Calculated properties

GaAlAs2 [No. 156], +2.4% [0001] uniaxial strain by PET-OMAD-S (machine-learned potential) -> mean atomic volume 23.2 Å3/atom
LiMg [No. 123], 1/1 SL by PET-OMAD-S (machine-learned potential) -> mean atomic volume 19.8 Å3/atom
PtIn2 [No. 225] by PET-OMAD-S (machine-learned potential) -> mean atomic volume 21.6 Å3/atom [experimental value: volume = 21.37 Å³/atom (diffraction)]
WVN2 [No. 187] by DFT-LDA -> mean atomic volume 9.1 Å3/atom
GaAlP2 [No. 156] by WC -> mean atomic volume 20.3 Å3/atom
delafossite AgInO2 [No. 166], +3% (0001) biaxial strain by vdW-DF-cx -> mean atomic volume 15.7 Å3/atom [experimental value: unstrained AgInO2 (R-3m): volume = 14.63 Å³/atom (diffraction)]
wurtzite ZnO [P63mc], at 8 GPa by DFT-LDA -> mean atomic volume 10.7 Å3/atom [experimental value: ZnO (P63mc) at ambient pressure: volume = 11.80 Å³/atom (diffraction)]
rock-salt TiC [Fm-3m] by DFT (r2SCAN) -> mean atomic volume 10.1 Å3/atom [experimental value: volume = 10.13 Å³/atom (diffraction)]
HfMoCN [No. 156] by PW91 -> mean atomic volume 11.3 Å3/atom
InP, pressure: 2 GPa by DFT (PBE) -> mean atomic volume 25.6 Å3/atom [experimental value: InP (F-43m) at ambient pressure: volume = 25.27 Å³/atom (diffraction)]
B2 PdCu [Pm-3m], +1.5% biaxial strain in the (110) plane by MEAM (force field) -> mean atomic volume 12.9 Å3/atom [experimental value: unstrained PdCu (Pm-3m): volume = 13.34 Å³/atom (diffraction)]
strontiofluorite (SrF2), +0.75% (110) biaxial strain by WC -> mean atomic volume 16.1 Å3/atom [experimental value: unstrained SrF2 (Fm-3m): volume = 16.26 Å³/atom (diffraction)]
Ag [Fm-3m] by DFT (PBEsol) -> mean atomic volume 16.6 Å3/atom [experimental value: volume = 17.05 Å³/atom (293 K, diffraction)]
SbBN2 [No. 115] by PET-MAD-S 1.6 (machine-learned potential) -> mean atomic volume 10.3 Å3/atom
MgSe [No. 36] by PET-OMAD-S (machine-learned potential) -> mean atomic volume 26.1 Å3/atom
Pt2Ga3 [No. 164], +1.5% (0001) biaxial strain by PET-MAD-S 1.6 (machine-learned potential) -> mean atomic volume 16.6 Å3/atom [experimental value: unstrained Pt2Ga3 (P-3m1): volume = 15.95 Å³/atom (diffraction)]
NiAs-type SnCu [No. 194] by PW91 -> mean atomic volume 19.5 Å3/atom [experimental value: volume = 19.33 Å³/atom (diffraction)]
B3 BeSe, pressure: 4 GPa by DFT-LDA -> mean atomic volume 15.8 Å3/atom
Al [Fm-3m], -1.5% biaxial strain in the (001) plane by DFT (PBEsol) (remark: doubtful: the k-mesh, or the interpolation on it, may be too coarse) -> mean atomic volume 15.9 Å3/atom [experimental value: unstrained Al (Fm-3m): volume = 16.41 Å³/atom (diffraction)]
SrGaSnH [No. 156] by DFT (PBE) -> mean atomic volume 23.0 Å3/atom [experimental value: volume = 22.59 Å³/atom (diffraction)]
zinc-blende GaAs [F-43m], +1.5% uniaxial strain along [001] by Tersoff (force field) -> mean atomic volume 22.7 Å3/atom [experimental value: unstrained GaAs (F-43m): volume = 22.59 Å³/atom (diffraction)]
Pt, -3% (001) biaxial strain by DFT (PBE) -> mean atomic volume 15.3 Å3/atom [experimental value: unstrained Pt (Fm-3m): volume = 15.09 Å³/atom (diffraction)]
cubic BAs [F-43m], at 10 GPa by DFT (PBE) -> mean atomic volume 13.0 Å3/atom [experimental value: BAs (F-43m) at ambient pressure: volume = 13.63 Å³/atom (diffraction)]
zinc blende HgTe, pressure: 2 GPa by optB88-vdW -> mean atomic volume 33.9 Å3/atom [experimental value: HgTe (F-43m) at ambient pressure: volume = 33.85 Å³/atom (diffraction)]